Computed values

Q: What does PBEsol give for N2 Nb1 Zr1 [Imma] (uniaxial [100] strain of +0.5%)?
A: The volume is 11 Å3/atom.

Task: estimate the PBE result for Ga2 Ge1 Se2 Te2 [I-4m2].
Answer: volume 26 Å3/atom

Task: estimate the PET-MAD-S 1.6+D3(BJ) (machine-learned potential) result for Bi4 S1 Se2 Te3 [Pm] (uniaxial [001] strain of -2%).
Answer: volume 31 Å3/atom

Q: What does PBEsol give for beta-silver bismuth diselenide (uniaxial [11-20] strain of +3.6%)?
A: The volume is 24 Å3/atom.
In the lab, unstrained AgBiSe2 (R-3m) shows a volume of 24.77 Å³/atom (diffraction).

Task: estimate the PBEsol result for Nb2 P3 Ta1 [Fdd2] (+0.75% (001) biaxial strain).
Answer: volume 16 Å3/atom

Q: What does PBE give for Cl2 Cu6 S1 Te1 [C2]?
A: The volume is 19 Å3/atom.

Q: What does RPBE give for beta-quartz germanium oxide?
A: The volume is 17 Å3/atom.
In experiments on GeO2 (P42/mnm), the volume is 9.22 Å³/atom (diffraction).

Task: estimate the MACE-MPA-0+D3(BJ) (machine-learned potential) result for Al4SbAs3 [P-43m] (-0.75% biaxial strain in the (001) plane).
Answer: volume 24 Å3/atom

Q: What does PBEsol give for Al2 Cu1 Ru1 [Cmmm] (-0.5% (100) biaxial strain)?
A: The volume is 13 Å3/atom.

Task: estimate the PET-MAD-S 1.6 (machine-learned potential) result for C1 Hf2 N1 [R-3m] (-3% (0001) biaxial strain).
Answer: volume 12 Å3/atom

Task: estimate the PBE result for Ba1 O6 Sr1 Zr2 [P4/mmm].
Answer: volume 15 Å3/atom

Q: What does PBEsol give for HgZn3S4 [P-4m2]?
A: The volume is 21 Å3/atom.

Task: estimate the PET-MAD-S 1.6 (machine-learned potential) result for HfWMo2N4 [P2/m] (at 2 GPa).
Answer: volume 10 Å3/atom

Task: estimate the r2SCAN result for Al2 Ga1 In2 N8 Y3 [Cm] (uniaxial [100] strain of -2.4%).
Answer: volume 12 Å3/atom

Q: What does PBEsol give for La2NiZnSb4 [P-4m2] (-1.6% biaxial strain in the (110) plane)?
A: The volume is 24 Å3/atom.

Task: estimate the PET-OMat-S (machine-learned potential) result for chromium(III) vanadate-III (+1.6% (010) biaxial strain) (remark: not the ground state).
Answer: volume 12 Å3/atom
In experiments on unstrained CrVO4 (Cmcm), the volume is 11.38 Å³/atom (diffraction).